Simulation summary

zinc iron oxide [#148]
functional: HSE06
volume: 13.6 Å³/atom
expt.: ZnFe2O4 (Fd-3m): volume = 10.74 Å³/atom (diffraction)

Tc₃P [#82]
functional: r2SCAN
volume: 13.5 Å³/atom

Mg₂Si₂AsP₃ [#5]
functional: r2SCAN
volume: 21.4 Å³/atom

Nb₃Sb₂Te₅ [#224]
functional: r²SCAN+rVV10
volume: 23.9 Å³/atom

Mo₆Na₂Se₃S₃ [#157]
functional: r²SCAN+rVV10
volume: 20.7 Å³/atom

HfZr3C4 [R-3m]
functional: r2SCAN
volume: 12.9 Å³/atom

NaHf2N3 [P63/mmc]
functional: r2SCAN
volume: 13.0 Å³/atom

AlLiSi₂N₄ [#7]
functional: HSE06
volume: 9.7 Å³/atom

Th3As2Se [Immm]
functional: PBEsol
volume: 25.9 Å³/atom

InMgAsTe [#29]
functional: r²SCAN+rVV10
volume: 30.6 Å³/atom

SrSc2Hf4S12 [C2/m]
functional: r2SCAN
volume: 25.8 Å³/atom

V4Ni12Cu3Ga [P21/m]
functional: r2SCAN
volume: 11.1 Å³/atom

Ga₂ZnGeAs₄ [#82]
functional: r²SCAN+rVV10
volume: 22.4 Å³/atom

MnMg₄Ge₃O₁₂ [#148]
functional: r²SCAN+U
volume: 9.7 Å³/atom

Ga2SnO4 [Ama2]
functional: r2SCAN
volume: 14.9 Å³/atom

Rh₂Zn₃GeO₈ [#12]
functional: r2SCAN
volume: 10.7 Å³/atom